As measured, unstrained NZr (Fm-3m) has a volume of 11.99 Å³/atom (diffraction). With DFT-PBEsol, we obtain for rock-salt NZr (+2% [111] uniaxial strain) a volume per atom of 12 A^3/atom. With rSCAN, we obtain for KCr3O8 in C2/m (+2% uniaxial strain along [001]) a magnetization M of 0.2 Bohr magnetons per atom. With DFT-PBEsol, we obtain for pyrochlore O7Y2Zr2 (under biaxial strain of -0.8% in the (001) plane) a volume per atom of 13 A^3/atom. With GFN1-xTB (tight binding), we obtain for ordered Sn0.125Si0.875 in R3, rhombohedral a volume per atom of 21 A^3/atom. Calculations on NaAgO in I4/mmm (-1% uniaxial strain along [001]) with HSE06@PBE yield a calculated min. direct gap of 2.515 eV. Calculations on C2Ge2HfSi3 in P3m1, trigonal with PET-OMat-S (machine-learned potential) yield a G_VRH of 45.85 GPa, an E_VRH of 119.7 GPa, a single-crystal elastic constant C11 of 156.1 GPa, a single-crystal elastic constant C12 of 72.39 GPa, a single-crystal elastic constant C13 of 68.35 GPa and a single-crystal elastic constant C33 of 197.2 GPa. With DFT-PBEsol, we obtain for Heusler GeNi2Zn a single-crystal elastic constant C44 of 83.56 GPa and a Poisson's ratio (Voigt–Reuss–Hill average) of 0.394. Calculations on Al2CuPt in P2_1, monoclinic with DFT-PBE yield an electronic DOS in a window of about ±0.2 eV centered on the Fermi energy of 0.257 states/eV per atom. In the lab, Cu (Fm-3m) shows a volume of 11.81 Å³/atom (diffraction). Calculations on 4H-Cu in P63/mmc with DFT-PBE yield a volume per atom of 12 A^3/atom. Calculations on Cd3SeTe2 in Imm2, orthorhombic ((010) plane strained biaxially by +1.5%, remaining dimensions unchanged) with bond-order (force field) yield a total energy per atom referenced to zero strain of 4.232 meV atom⁻¹ and a mean in-plane normal stress in the tension-positive convention of 1.378 GPa. With PET-OMat-S (machine-learned potential), we obtain for LuO8ScTa2 in P2, monoclinic (-1.5% [001] uniaxial strain) a total energy per atom referenced to zero strain of 1.808 meV atom⁻¹ and a uniaxial stress (+ tensile, − compressive) of -3.135 GPa. Calculations on Hf2O7Pb3 in I4/mmm, tetragonal with DFT-r2SCAN yield a density ρ of 10.12 g/cm³, an average nearest-neighbor distance of 2.188 Å, a cell length a of 4.126 Å, a lattice parameter c of 21.02 Å and an average of the 6 shortest interatomic distances from the Hf site of 2.071 Å.